DFT results

1. rhombohedral CaLa₂ZrO₆ (R-3): MS2 volume 14.8 Å³ per atom
2. orthorhombic LaCN₂F (Cmcm): SevenNet-0 (machine-learned potential) volume 13.5 Å³ per atom
3. triclinic Rb₂Sb₂TeSe₃ (P1): HSE06 hybrid DFT computed smallest direct gap 2.061 eV
4. triclinic C₁₀H₁₂Cl₂AgN₄O₂ (P-1), at 1.5 GPa: r2SCAN+D3(BJ) volume 9.5 Å³ per atom
5. tetragonal FePd₂Au (P4/mmm), spins up-up-down: r2SCAN meta-GGA net moment 0.33 μB per atom
6. C10H6Cl2N2S2 (P-1): DD-r2SCANH computed band gap 4.47 eV
7. monoclinic C₂H₈MgN₂O₄S₂ (P2₁/c): rVV10 volume 12.2 Å³ per atom [expt.: volume = 12.83 Å³/atom (diffraction)]
8. KBaGeO3F (P-6m2): r2SCAN meta-GGA density 3.527 g/cm³, mean distance to the nearest neighbour 2.093 Å, lattice constant a 5.942 Å